Pd3Ag [I4/mmm]
functional: optB86b-vdW
N(E) within ~0.2 eV of EF: 1.408 states/eV per atom
mean Fermi velocity ⟨vF⟩: 2.350 10⁵ m/s

InGa3As4 [Pmm2], +0.5% biaxial strain in the (010) plane
functional: AM05
remark: doubtful: the gap is so narrow that the bands may be crossed or inverted
calculated band-gap energy: 0.03 eV
experimental value: In0.25Ga0.75As (alloy, F-43m): band gap = 1.18 eV (film, strained on GaAs, optical measurement)

ordered ZnS0.2Te0.8 [Imm2]
functional: MVS
calculated band-gap energy: 2.25 eV

LaY2Cu3O6 [C2/m]
functional: DFT (PBEsol)
formation enthalpy: -2.41 eV atom⁻¹

ScInAl2N4 [R-3m], at a pressure of 2.5 GPa
functional: DD-RSH-CAM
calculated minimum direct energy gap: 4.068 eV

Hf4Ir4Bi3Sb [P-43m]
functional: r2SCAN-L
mean atomic volume: 21.9 A^3/atom

Ag3TaSSe3 [R3m], biaxially strained by -2.25% in the (0001) plane
functional: DFT (r2SCAN)
calculated band-gap energy: 1.80 eV

Sc2Te3 [C2/c], at 2 GPa
functional: BEEF-vdW
calculated band-gap energy: 0.00 eV

LaCl2I [R-3m]
functional: PET-OMAD-S+D3(BJ) (machine-learned potential)
lowest optical phonon frequency at Γ (imaginary shown as negative): 55.35 cm^-1

Cs3CuF6 [P-1]
functional: SevenNet-l3i5 (machine-learned potential)
remark: doubtful
mean atomic volume: 21.3 A^3/atom

Ta3NbPd8 [C2/m]
functional: DFT (PBEsol)
polycrystalline longitudinal sound velocity: 5.071 km s⁻¹
transverse elastic wave velocity in the polycrystal: 2.548 km s⁻¹
Debye temperature (elastic): 343.0 K

Fe2GaV [Fm-3m]
functional: PBEsol+DMFT
max. long-lived d moment (PM state): 0.074 μ_B
max. instantaneous d moment: 1.739 μ_B

YVO4 [I41/amd], biaxially strained by -3% in the (001) plane
functional: CHGNet 0.3.0 (machine-learned potential)
mean atomic volume: 13.4 A^3/atom
experimental value: unstrained YVO4 (I41/amd): volume = 13.28 Å³/atom (diffraction)

AgSc2AsSe2 [I-4m2], uniaxially strained by +3% along [100], zero transverse strain
functional: vdW-DF3-opt2
calculated minimum direct energy gap: 1.448 eV

Ta2Nb3WC4 [Pm]
functional: mBEEF
remark: doubtful: it includes the strain energy of another functional's geometry
formation enthalpy: -0.48 eV atom⁻¹

InPO4 [I-4]
functional: revTPSS
calculated minimum direct energy gap: 4.123 eV